Y3ReB7 (Cmcm): theory against experiment

Volume. Calculations give 11.84 Å³/atom with r²SCAN+rVV10, 11.87 Å³/atom with PET-OMat-S (machine-learned potential), 11.9 Å³/atom with CHGNet 0.3.0 (machine-learned potential), 11.61 Å³/atom with PBEsol and 11.9 Å³/atom with r2SCAN. In the lab it is 11.86 Å³/atom (diffraction) and 11.98 Å³/atom (diffraction).